Computed values

NaCaYCdF8 (I-4m2), (111) surface by r²SCAN -> surface energy σ 0.58 J/m2
TiCuAl<sub>2</sub> (101) (P4/mmm) by r²SCAN -> surface energy σ 2.06 J/m2
scheelite-type NaYMo<sub>2</sub>O<sub>8</sub> (I-4) by r²SCAN -> volume 12.6 Å³/atom
TmPt3Si2 (Imma), (121) surface by r²SCAN -> surface energy σ 0.95 J/m2
Zn<sub>2</sub>GaO<sub>2</sub>N (P6<sub>3</sub>mc) by the study of doping limits (r2SCAN, against HSE06's band edges) -> p-type Fermi level limit above E<sub>v</sub> 2.16 eV, n-type pinning energy below the CBM -0.72 eV
Ru5ZnGe4 (P4/mmm) by r²SCAN -> volume 13.6 Å³/atom
Mn<sub>3</sub>Ni<sub>12</sub>Sb (Im-3m) by r²SCAN -> elastic shear modulus 91 GPa, modulus of elasticity in tension 235 GPa
Ru<sub>5</sub>In<sub>2</sub>Ga<sub>9</sub> (I4/mmm) by r²SCAN -> ΔH<sub>f</sub> -0.18 eV atom⁻¹
Sr4Ir6O19 (I23), (100) surface by r²SCAN -> r2SCAN-calculated hydrogen adsorption energy ΔE_H -1.62 eV, ΔE_CH<sub>3</sub>* (r2SCAN) -0.38 eV, r2SCAN adsorption energy of H relative to that of CH<sub>3</sub> -1.24 eV
LuNi<sub>2</sub>Ge<sub>2</sub> (I4/mmm) by r²SCAN -> theoretical density 9.40 g/cc, decomposition energy (negative if stable) -29 meV per atom, cohesive energy 4.91 eV atom⁻¹, total density of states (TDOS) at E<sub>F</sub> 0.59 per eV per atom
CeAuGe (P6<sub>3</sub>mc) by r²SCAN -> volume 23.2 Å³/atom; vs observed: volume 22.79 Å³/atom (diffraction)
Ta<sub>3</sub>AlN (Cmcm) by r²SCAN -> bulk modulus K 233 GPa
NaLi<sub>2</sub>AsO<sub>4</sub> (Pmn2<sub>1</sub>) by r2SCAN+rVV10 -> magnetization M 0.00 μ_B/atom
Ta<sub>2</sub>V<sub>3</sub>C<sub>4</sub> (C2/m) by r²SCAN -> ΔH<sub>f</sub> -0.59 eV atom⁻¹
Co<sub>12</sub>Si<sub>18</sub>C (P31m), no spin by r²SCAN -> ΔH<sub>f</sub> -0.22 eV atom⁻¹
full-Heusler Co<sub>2</sub>FeGa by r²SCAN -> root-mean-square Fermi speed ⟨v_F²⟩^(1/2) 6.82 10⁵ m/s, plasma frequency along the a axis 5.96 eV, plasma frequency ω<sub>p</sub> along b 5.96 eV, ω<sub>p</sub> (E ∥ c) 5.96 eV
YMg<sub>2</sub>Au<sub>3</sub> (P-3m1) by r²SCAN -> magnetization M 0.00 μ_B/atom
Cu12Nb3SbTe16 (R3m), no spin by HSEsol -> computed E<sub>gap</sub> 0.61 eV
Ba3As4 (Fdd2), (100) surface by r2SCAN+rVV10 -> surface energy σ 0.56 J/m2
LuIn<sub>2</sub> (Cmmm) by r²SCAN -> ΔH<sub>f</sub> -0.47 eV atom⁻¹
FeCo6 (C2/m) by revTPSS -> ΔH<sub>f</sub> 0.02 eV atom⁻¹
In<sub>8</sub>Ir(PF<sub>6</sub>)<sub>7</sub>F<sub>6</sub> (P-1), no spin by r²SCAN -> ΔH<sub>f</sub> -2.52 eV atom⁻¹
Ca<sub>7</sub>Cu<sub>16</sub>CrS<sub>16</sub> (C2/m) by r2SCANh -> volume 17.0 Å³/atom
MnFeSiO4 (Pnma), neutral O vacancy by r2SCAN+U -> change in net spin moment caused by a single vacancy 0.00 μB
CaNi8Co3(PO4)8 (P1) by r2SCAN+U (remark: the magnetic order is undecided) -> magnetization M 0.13 μ_B/atom
GeTe<sub>2</sub> (I-42d) by r2SCAN+rVV10 -> volume 34.0 Å³/atom
Sc3Se (Pnma) by r²SCAN -> theoretical density 4.07 g/cc, decomposition energy (negative if stable) 30 meV per atom, cohesive energy 4.54 eV atom⁻¹, total density of states (TDOS) at E<sub>F</sub> 0.56 per eV per atom
ErNiGa<sub>2</sub> (010) (Cmcm) by learned potential, on a structure that it relaxed and DFT didn't -> E<sub>ads</sub>(H) from an ML potential on its own relaxed geometry without DFT relaxation -0.32 eV, CO adsorption energy E<sub>ads</sub> by machine-learned force field (MLFF-optimised geometry, not re-optimised with DFT) -1.05 eV, machine-learning force field (MLFF) ΔE<sub>ads</sub>(H) − ΔE<sub>ads</sub>(CO) after MLFF relaxation with no DFT refinement 0.73 eV
tetragonal BaO2 (I4/mmm) by r²SCAN -> bulk modulus K 77 GPa; vs observed: bulk modulus 105 GPa
CuMg<sub>2</sub>AlSe<sub>4</sub> (I-4) by HSE -> computed E<sub>gap</sub> 2.68 eV
Cr<sub>7</sub>(PO<sub>4</sub>)<sub>6</sub> (P-1) by r2SCAN+rVV10 (remark: the magnetic order is undecided) -> maximum local moment m<sub>max</sub> 3.07 μB, μ_0M_s 0.12 T, energy by which FM order is favored over the best competing order -28 meV per magnetic atom
Hf4BN2 (Cmcm) by GGA-PBEsol -> volume 13.3 Å³/atom